Calculated properties

revPBE predicts that a free-standing 2D crystal of Al₃BN₄ has a conduction band minimum below the vacuum level of 2.28 eV.
PBE predicts that a dicopper tin trisulfide(010) slab (No. 9) (17.1 Å thick) has a conduction band minimum below the vacuum level of 4.87 eV.
PBE gives a neutral Se vacancy (6-fold site) in a sheet of ordered Sc₂Se₁.₅Te₁.₅ (20-atom supercell) a conduction band minimum below the vacuum level of 4.68 eV.
PBE predicts that a rock-salt lead(II) selenide(001) slab (18.6 Å thick) has a conduction band minimum below the vacuum level of 3.67 eV. Experimentally, PbSe (Fm-3m) has an electron affinity of 4.2 eV.
PBE+D3(BJ) gives a Na₂HgO₂(110) slab (No. 139) (9.8 Å thick) a conduction band minimum below the vacuum level of 2.88 eV.
LDA predicts that an aluminium oxide(112̄0) slab (No. 160) (4.5 Å thick) has a conduction band minimum below the vacuum level of 3.89 eV. Experimentally, Al2O3 (phase not stated) has an electron affinity of 1.92 eV.
r2SCAN predicts that a Ga₂AlAs₃(010) slab (No. 44) (18.1 Å thick) has a conduction band minimum below the vacuum level of 4.20 eV.
PBEsol predicts that an ordered InAs₀.₄Sb₀.₆(112̄0) slab (No. 160) (9.0 Å thick) has a conduction band minimum below the vacuum level of 3.95 eV.
PBE+D3(BJ) predicts that the (100) surface of Al3N2As (Imm2) (9.9 Å film) has a conduction band minimum below the vacuum level of 3.74 eV.
PBE predicts that a double perovskite barium yttrium tantalate(110) slab (No. 225) (6.0 Å thick) has a conduction band minimum below the vacuum level of 2.86 eV.
r2SCAN0 gives a MgBi₂O₆(100) slab (No. 136) (9.7 Å thick) a conduction band minimum below the vacuum level of 6.82 eV.
rev-vdW-DF2 predicts that a sheet of γ-GaSe (R3m) (3 layers) (remark: doubtful) has a conduction band minimum below the vacuum level of 4.32 eV. As measured, GaSe (phase not stated) has an electron affinity of 3.35 eV.
LDA gives an ordered Ga₀.₅Al₀.₅N(112̄0) slab (No. 160) (7.9 Å thick) a conduction band minimum below the vacuum level of 4.02 eV.
r2SCAN gives a barium germanate(001) slab (No. 19) (12.8 Å thick) a conduction band minimum below the vacuum level of 1.33 eV.
PBE+rVV10L gives a slab model of the (110) surface of table salt (approximately 8 Å thick, with Li on the outermost Na sites) a conduction band minimum below the vacuum level of 2.43 eV.
PBE predicts that a Ba₂S₃(110) slab (No. 109) (6.5 Å thick) has a conduction band minimum below the vacuum level of 2.28 eV.
HSE06+D3(BJ) gives a LaY₃O₆(112̄0) slab (No. 156) (3.7 Å thick) a conduction band minimum below the vacuum level of 1.33 eV.
PBE+D3(BJ) predicts that a sheet of VSn4S10 (C2/m) (2 layers) (remark: doubtful: the cells may differ in a second way, such as a distortion that only some of them made, so their differences needn't come from the stated change) has a conduction band minimum below the vacuum level of 5.83 eV.
r2SCAN+D3(BJ) predicts that an ordered Si₀.₅Sn₀.₅(010) slab (No. 38) (hydrogen-terminated film, 6.4 Å thick) has a conduction band minimum below the vacuum level of 3.92 eV.
HSEsol predicts that a slab model of the (001) surface of BaAgO₂ (≈9-Å-thick layer with the outermost Ba substituted by Mg, indices in the ordered crystal's lattice basis) has a conduction band minimum below the vacuum level of 4.42 eV.
PBE+D3(BJ) predicts that the (0001) surface of β-Ge3N4 (P63/m) (4.7 Å film) has a conduction band minimum below the vacuum level of 5.88 eV.
PBE+D3 gives a chalcopyrite cadmium tin arsenide(110) slab (6.5 Å thick) a conduction band minimum below the vacuum level of 4.48 eV. Experimentally, CdSnAs2 (I-42d) has an electron affinity of 4.9 eV.
PBEsol gives a tetragonal strontium titanium oxide(100) slab (5.5 Å thick) a conduction band minimum below the vacuum level of 2.39 eV. Experiment gives SrTiO3 (perovskite, Pm-3m) an electron affinity of 4.1 eV (single crystal).
HSE06@PBE gives the (001) surface of α-cristobalite SiO2 (P41212) (12.4 Å film) a conduction band minimum below the vacuum level of 3.93 eV. In experiments on SiO2 (phase not stated), the electron affinity is 0.9 eV.
rev-vdW-DF2 predicts that a free-standing 2D crystal of CdI2-type hafnium disulphide (thickness of 4 layers) has a conduction band minimum below the vacuum level of 5.42 eV.
PBE predicts that a zinc-blende Si₀.₅Ge₀.₅(110) slab (hydrogen-terminated film, 5.9 Å thick) has a conduction band minimum below the vacuum level of 3.13 eV.
PBE0@PBE predicts that a free-standing 2D crystal of SnZrF₆ (No. 13) (1 monolayer) has a conduction band minimum below the vacuum level of 1.05 eV.
PBE predicts that an ordered Sn₀.₅Ge₀.₅O₂(100) slab (No. 65) (6.5 Å thick) has a conduction band minimum below the vacuum level of 6.90 eV.
LAK predicts that the (11-20) surface of Ag2LiCl2Br (P3m1) (7.7 Å film) has a conduction band minimum below the vacuum level of 3.70 eV.
PBEsol gives a B₃AlN₄(112̄0) slab (No. 156) (4.0 Å thick) a conduction band minimum below the vacuum level of 3.63 eV.
HSE06@PBE gives the (001) facet of strontianite (strontium carbonate) (16.8 Å thick) a conduction band minimum below the vacuum level of 0.64 eV.
PBEsol predicts that a SnZnSi₂O₆(001) slab (No. 15) (10.2 Å thick) has a conduction band minimum below the vacuum level of 3.38 eV.